First-principles data

At the LDA level, cubic Co8N (space group #225) shows a near-Fermi-level density of states (DOS, window half-width ≈ 0.4 eV) of 1.163 states/eV per atom, a spin polarization near EF of -46.00 % and a highest spin moment of any atom of 1.834 μB.
At the HSE06 level, the (101) surface of Ti4NbGe3 (space group I4/mcm) (11.3 Å film) shows a computed band gap of 0.00 eV.
At the HSE06 level, orthorhombic Pd4Zr3P4 (space group #71) shows a near-Fermi-level density of states (DOS, window half-width ≈ 0.4 eV) of 0.267 states/eV per atom.
According to rev-vdW-DF2, an ultrathin sheet of triclinic AgSeO3 (space group #2) (1 monolayer) has an electron affinity (EA) of 6.18 eV.
According to PBEsol, a tetragonal Al2Co5Ti3(101) slab (space group #123) (11.4 Å thick layer) has a mean NN distance of 2.407 Å, a slab thickness d between the centres of the outermost atoms of 10.64 Å and a shortest interatomic distance d_min of 2.284 Å.
At the PBEsol level, orthorhombic PtNbTa4 (space group #38) shows a mean atomic volume of 17.1 A^3/atom.
At the r²SCAN level, tetragonal LaMgSi2 (space group #141) shows a formation energy per atom of -0.63 eV atom⁻¹.
At the PBEsol level, Mn substituting for Cd (site 2 of 3) in MgCdS2 (space group P3m1) (1 in 9) shows a ΔE_sub of 0.37 eV.
According to r2SCAN+rVV10, CrSnO2 (space group R-3m) has a near-Fermi-level density of states (DOS, window half-width ≈ 0.4 eV) of 0.116 states/eV per atom, a spin polarization near EF of -0.23 % and a highest spin moment of any atom of 2.627 μB.
According to LDA, a neutral native Ca interstitial in tetragonal FeCaB (space group #129) (simulation box of 24 atoms) has a near-Fermi-level density of states (DOS, window half-width ≈ 0.4 eV) of 0.832 states/eV per atom, a spin polarization near EF of -23.02 %, a total spin moment per cell of 4.68 μB and a highest spin moment of any atom of 0.645 μB.
According to HSE06, a trigonal Ni2PdCo3(11-20) slab (space group #156) (7.6 Å thick layer) has a total magnetic moment per atom of 1.36 μB per atom.
According to HISS, the (11-20) surface plane of hexagonal scandium monotelluride (ScTe) (space group #194) (4.1 Å thick layer) has a computed band gap of 0.00 eV.
According to HISS+SOC, tetragonal NiPdPtMo (space group #99) has a computed band gap of 0.00 eV.
According to SCAN+rVV10, Gd substituting for In in delafossite CuInO2 (space group R-3m) (1 in 7) (remark: doubtful: it includes the strain energy of another functional's geometry) has a ΔE_sub of -4.32 eV.
According to optPBE-vdW, cubic AuLaSrGe (space group #216) has a near-Fermi-level density of states (DOS, window half-width ≈ 0.4 eV) of 0.326 states/eV per atom.
At the HSE06+D3(BJ) level, trigonal Sn2Ge2S3Se5 (space group #156) shows a computed largest gap near EF of 0.495 eV and a computed E_LUMO − E_HOMO of 0.495 eV.
At the r²SCAN level, a neutral vacancy on the Ge sublattice (site 5 of 5) in tetragonal SnGe9 (space group #119) (simulation box of 30 atoms) shows an average outward breathing displacement of the defect's nearest neighbours of -0.305 Å and a maximum host-atom displacement Δr_max of 0.484 Å.
According to HSE06+D3(BJ), Pb substituting for Hf in CdI2-type hafnium ditelluride (site fraction 1/9) has a near-Fermi-level density of states (DOS, window half-width ≈ 0.4 eV) of 0.253 states/eV per atom.
At the PBEsol level, a neutral Al vacancy (site 4 of 4) in Al3P2Sb (space group P-4m2) (48-atom cell) shows a computed E_LUMO − E_HOMO of 0.000 eV.
At the LDA level, P substituting for S (site 3 of 3) in CdS (space group R3m) (1 in 12) (remark: doubtful: it includes the strain energy of another functional's geometry) shows a ΔE_sub of 2.40 eV.
At the optB88-vdW level, La4PtNiPd2 (space group Pmm2) (remark: doubtful: it includes the strain energy of another functional's geometry) shows a formation energy per atom of -0.85 eV atom⁻¹.
At the HISS level, a trigonal CoAs2O6(11-20) slab (space group #162) (4.8 Å thick layer) (remark: not the ground state) shows an electron affinity (EA) of 4.92 eV.
At the revTPSS level, neutral antisite Zr on the Ba sublattice (site 2 of 2) in trigonal TaZr2Ba3O9 (space group #164) (simulation box of 30 atoms) shows a near-Fermi-level density of states (DOS, window half-width ≈ 0.4 eV) of 0.262 states/eV per atom.
According to r²SCAN, tetragonal GaAgPdPt (space group #99) has a unit cell dimension a of 2.914 Å and a c of 7.202 Å.
In the lab, MgO2 (Pa-3) shows an optical gap of 4.41 eV (nanostructure, UV-Vis absorption). According to LDA, Cd substituting for Mg in cubic magnesium peroxide (MgO2) (space group #205) (site fraction 1/16) has a computed largest gap near EF of 3.310 eV and a computed E_LUMO − E_HOMO of 3.310 eV.
According to HSE06, neutral antisite Rh on the Te sublattice (site 1 of 2) in monoclinic PtRhLa4Te2 (space group #10) (32-atom supercell, referenced to the pure elements) (remark: doubtful: it includes the strain energy of another functional's geometry) has a defect formation energy of 3.04 eV.
According to HSE06, a monoclinic Sn2Ag2Ba3(010) slab (space group #12) (7.4 Å thick layer) (remark: doubtful: it includes the strain energy of another functional's geometry) has an E_surf of 0.61 J/m².
At the LDA level, cubic Al4AsP3 (space group #221) shows a mixing energy relative to AlAs and AlP in the Fm-3m structure of 14.42 meV per atom, a polycrystalline shear modulus in the Voigt-Reuss-Hill approximation of 48.11 GPa, a VRH-averaged elastic modulus E of 125.0 GPa, an ω_max(Γ) of the simulation cell of 299.6 cm^-1, an isotropic Poisson ratio (VRH) of 0.300 and a longitudinal wave velocity of the polycrystalline aggregate of 6.895 km s⁻¹.
When undoped CuInS2 (I-42d) is measured, the band gap is 1.54 eV (direct). At the HSE06 level, As substituting for Cu in chalcopyrite CuInS2 (space group I-42d) (1 in 8) shows a computed largest gap near EF of 1.137 eV and a computed E_LUMO − E_HOMO of 1.137 eV.
According to EAM (force field), monoclinic AgAu4 (space group #12) (remark: doubtful) has a lowest zone-centre optic mode frequency (negative when imaginary) of 74.28 cm^-1.
At the r²SCAN level, the (0001) surface of La2Pd6B (space group R-3m) (10.3 Å film) shows a mean NN distance of 2.331 Å, a slab thickness d between the centres of the outermost atoms of 8.142 Å and a shortest interatomic distance d_min of 2.127 Å.
At the r²SCAN level, a tetragonal FeCuCa2O3S(100) slab (space group #129) (7.5 Å thick layer) shows a total magnetic moment per atom of 0.62 μB per atom.